{"formula": "C40 TaSi2", "xc": "r2SCAN", "density ρ [g/cm3]": 9.095, "average distance from each atom to its closest neighbor [Å]": 2.567, "a [Å]": 4.783, "unit-cell parameter c [Å]": 6.555, "mean distance between the tantalum site and the 10 closest atoms [Å]": 2.699, "measured": "density = 9140 kg/m³ (C40), a = 4.77, c = 6.55 Å (C40)"}
{"formula": "Ti2CaBaO6", "sg": "Amm2", "xc": "PET-OMat-S+D3(BJ) (machine-learned potential)", "volume per atom [Å³/atom]": 12.8}
{"formula": "Sn2Zn3Pt3", "sg": "Pmm2", "xc": "PBEsol", "a [Å]": 4.079, "unit-cell edge length b [Å]": 5.715, "density ρ [g/cm3]": 12.56, "average distance from each atom to its closest neighbor [Å]": 2.639}
{"formula": "Zn3S2Te", "sg": "I-4m2", "xc": "Stillinger-Weber (force field)", "remark": "without LO-TO splitting", "maximum zone-center phonon frequency (no LO-TO splitting) [cm⁻¹]": 442}
{"formula": "VSeS", "sg": "P-6m2", "xc": "PBE+D3(BJ)", "lowest zone-centre optic mode frequency (negative when imaginary) [cm⁻¹]": 20.07}
{"formula": "ZnGeO2", "sg": "P4mm", "case": "external pressure of 1 GPa", "xc": "r2SCAN+rVV10", "a [Å]": 3.708, "unit-cell parameter c [Å]": 4.023, "density ρ [g/cm3]": 5.104, "average distance from each atom to its closest neighbor [Å]": 1.997, "mean distance between the zinc site and the 4 closest atoms [Å]": 1.974}
{"formula": "FeSe", "case": "isolated sheet, under an in-plane biaxial strain of +0.5%", "xc": "PBEsol", "remark": "doubtful", "average distance from each atom to its closest neighbor [Å]": 2.286, "out-of-plane distance between the outermost atoms [Å]": 2.765, "shortest Fe–X distance (X in the first shell) [Å]": 2.286, "longest Fe bond length in the first coordination shell [Å]": 2.576}
{"formula": "AlY2InN4", "sg": "P3m1", "case": "+1% equibiaxial strain in (0001), other strain components zero", "xc": "PBEsol", "remark": "doubtful", "reciprocal of the direction-averaged inverse hole effective mass [m_e]": 1.868}
{"formula": "Cd3MgO4", "sg": "P3m1", "case": "uniaxial strain ∥ [0001]: +1%", "xc": "PBE", "calculated direct gap Eg,dir [eV]": 0.167}
{"formula": "KSc2AgO4", "sg": "C2/m", "xc": "PBEsol", "formation energy from the elements [eV atom⁻¹]": -2.51}
{"formula": "Cu2InAlO4", "sg": "P-3m1", "xc": "SevenNet-l3i5 (machine-learned potential)", "formation energy from the elements [eV atom⁻¹]": -1.52}
{"formula": "CoLa2GeO6", "sg": "P4/mmm", "xc": "PBEsol", "volume per atom [Å³/atom]": 11.3}
{"formula": "Ta2Zn2O7", "sg": "C2/m", "xc": "PW91", "CBM effective mass [m_e]": 1.23}
{"formula": "NbSnSe2Te2", "case": "sheet, +1.2% biaxial strain in its plane", "xc": "MS2", "remark": "doubtful", "vacuum work function [eV]": 5.05}
{"formula": "VTiHf3N5", "sg": "Imm2", "case": "uniaxial strain ∥ [010]: -1%", "xc": "PBE", "remark": "doubtful", "volume per atom [Å³/atom]": 10.7}
{"formula": "Al2NP", "sg": "P3m1", "xc": "PBE", "remark": "without LO-TO splitting", "maximum zone-center phonon frequency (no LO-TO splitting) [cm⁻¹]": 632}
{"formula": "HgCdPCl", "sg": "Pmm2", "xc": "PBE", "longest Hg bond length in the first coordination shell [Å]": 2.442}
{"formula": "NbMoS3Se", "sg": "P3m1", "case": "at 2 GPa", "xc": "r2SCAN+D3(BJ)", "electronic density of states near the Fermi level (within about 0.2 eV) [states/eV per atom]": 0.436}
{"formula": "MoWTaN3", "sg": "R3", "case": "(0001) plane strained biaxially by -1.5%", "xc": "PBE", "volume per atom [Å³/atom]": 10.3}
{"formula": "Cd3Se2Te", "sg": "Cmc2_1", "case": "(010) plane strained biaxially by -2%", "xc": "PBEsol", "a [Å]": 4.313, "unit-cell edge length b [Å]": 22.40, "unit-cell parameter c [Å]": 7.311, "density ρ [g/cm3]": 5.855, "average distance from each atom to its closest neighbor [Å]": 2.645, "shortest Cd–X distance (X in the first shell) [Å]": 2.609}
{"formula": "SnSiO4", "sg": "Ima2", "xc": "r2SCAN", "CBM effective mass [m_e]": 0.75}
{"formula": "Ti4Si3Ge", "sg": "P2/m", "case": "(001) plane strained biaxially by +2.4%", "xc": "PBEsol", "a [Å]": 4.391, "unit-cell edge length b [Å]": 3.704, "unit-cell parameter c [Å]": 7.391, "density ρ [g/cm3]": 4.832, "average distance from each atom to its closest neighbor [Å]": 2.603, "shortest Ge–X distance (X in the first shell) [Å]": 2.650}
{"formula": "AlMn3Ge", "sg": "Pm-3m", "case": "external pressure of 10 GPa", "xc": "LDA", "electronic density of states near the Fermi level (within about 0.2 eV) [states/eV per atom]": 1.001, "electron spin polarization in an energy window around EF [%]": -54.36, "largest local spin magnetic moment μ_spin [Bohr magnetons]": 2.098}
{"formula": "chalcopyrite CuGaSe2", "sg": "I-42d", "case": "+3% biaxial strain in the (001) plane", "xc": "PBE", "a [Å]": 5.858, "unit-cell parameter c [Å]": 10.89, "density ρ [g/cm3]": 5.174, "average distance from each atom to its closest neighbor [Å]": 2.472, "shortest Ga–X distance (X in the first shell) [Å]": 2.493, "longest Ga bond length in the first coordination shell [Å]": 2.493, "measured": "unstrained CuGaSe2 (I-42d): a = 5.618 Å; unstrained CuGaSe2 (chalcopyrite, I-42d): density = 5.56 g/cm³"}